At the DFT-PBE level, Lu2ScTl9 in P-3m1, #164 shows a volume of 27 Å³/atom.
At the DFT-PBEsol level, TiO2 (titanium dioxide) in P42/nmc, #137 shows a volume of 10 Å³/atom. Measurements on TiO2 (P42/mnm) find a volume of 10.39 Å³/atom (300 K, diffraction).
According to DFT-PBEsol, C15 CaAl2 (0.5 GPa) has a volume of 21 Å³/atom. In the lab, CaAl2 (Fd-3m) at ambient pressure shows a volume of 21.49 Å³/atom (diffraction).
According to r²SCAN+rVV10, WZ aluminum arsenide has a volume of 23 Å³/atom. In the lab, AlAs (F-43m) shows a volume of 22.67 Å³/atom (diffraction).
According to SevenNet-l3i5 (machine-learned potential), ordered Ta0.75Nb0.25Ru in I4/mmm, #139 (12 GPa) has a volume of 15 Å³/atom.
According to DFT-r2SCAN, Ru2NiGe2Si in P3m1, #156 has a volume of 13 Å³/atom.
According to DFT-PBE, NbAl5 in P6322, #182 (uniaxial strain ∥ [0001]: +0.8%) has a volume of 16 Å³/atom.
At the PET-OMat-S (machine-learned potential) level, TaNbMo2Al12 in Pmmm, #47 (biaxially strained by +1.5% in the (001) plane) shows a volume of 16 Å³/atom.
At the DFT-r2SCAN level, MgCu3O4 in Amm2, #38 shows a volume of 12 Å³/atom.
At the DFT-PBEsol level, NbRuN2Br2 in P-6m2, #187 shows a volume of 17 Å³/atom.
At the DFT-r2SCAN level, TaP (tantalum phosphide) in P-6m2, #187 shows a volume of 16 Å³/atom.
According to DFT-r2SCAN, ordered GeSe0.25Te0.75 in P4/mmm, #123 has a volume of 26 Å³/atom.
According to DFT (LDA), Cd7SeTe6 in R-3m, #166 has a volume of 26 Å³/atom.
At the DFT-PBE level, bcc tungsten shows a volume of 16 Å³/atom. In the lab, it shows a volume of 15.85 Å³/atom (298 K, diffraction).
According to DFT-PBEsol, ZrNiSi2 in Pmn21, #31 (biaxially strained by -1.5% in the (100) plane) has a volume of 14 Å³/atom.
According to DFT-r2SCAN, O'3-sodium nickel oxide has a volume of 10 Å³/atom. Measurements on it find a volume of 9.98 Å³/atom (diffraction).